DFT results

Mn2Mo3O8 (P63mc) was studied in r2SCAN+U, where its energy of formation equals -1.96 eV/atom.
Within r2SCANh, Y8Ti4Sn3GeO28 (P2/m) is found to have an energy of formation of -3.27 eV/atom.
ScAu (Pm-3m) was studied in r2SCAN+rVV10, where its energy of formation equals -0.85 eV/atom. As measured, ScAu (Pm-3m) has a formation enthalpy of -152 kJ/mol.
ScTaN2 (P63/mmc, hexagonal) was studied in r2SCAN+rVV10, where its energy of formation equals -1.95 eV/atom.
Within DFT (r2SCAN), Zr3C2 (C2/m, monoclinic) (spin-restricted) is found to have an energy of formation of -0.82 eV/atom.
CaNi3Zn2 (P6/mmm, hexagonal) was studied in DFT (r2SCAN), where its energy of formation equals -0.25 eV/atom.
Mn2VO5 (Pnma) was studied in r2SCAN+rVV10, where its energy of formation equals -2.31 eV/atom.
zircon-type holmium chromate was studied in r2SCAN+rVV10, where its energy of formation equals -2.90 eV/atom.